Compound	Space group	System	measured	Theory	Volume [Å³/atom]
trigonal Sn₃S₅Se	#156	-0.75% biaxial strain in the (0001) plane	-	PBE+D3(BJ)	22.8
hexagonal TaN	#189	-	volume = 11.34 Å³/atom (diffraction)	DFT-r2SCAN	11.4
trigonal ordered SnS₁.₅Se₀.₅	#156	-	-	PBE+D3(BJ)	23.3
HgZnSeTe	R3m	-3% biaxial strain in the (10-10) plane	-	DFT-PBEsol	27.6
wurtzite Si₀.₅Ge₀.₅	-	-	-	PET-OMAD-S (machine-learned potential)	21.2
orthorhombic CuPbAlAs₂	#47	-	-	PBE+D3(BJ)	25.7
BaCuRuAs2	I-4m2	-	-	DFT-PBE	21.6
ferroelectric orthorhombic HfO₂	-	-	HfO2 (P21/c): volume = 11.53 Å³/atom (diffraction)	PET-MAD-S 1.6 (machine-learned potential)	11.1
rhombohedral ScAgF₄	#166	-	-	PET-MAD-S 1.6+D3(BJ) (machine-learned potential)	12.8
rhombohedral GeCSi₆	#146	-	-	DFT-r2SCAN	16.1
ZrTa2	I4/mmm	-	-	PET-OMat-S (machine-learned potential)	19.9
rock-salt LiCl	#225	+3% biaxial strain in the (111) plane	unstrained LiCl (Fm-3m): volume = 17.00 Å³/atom (diffraction)	SevenNet-0 (machine-learned potential)	17.6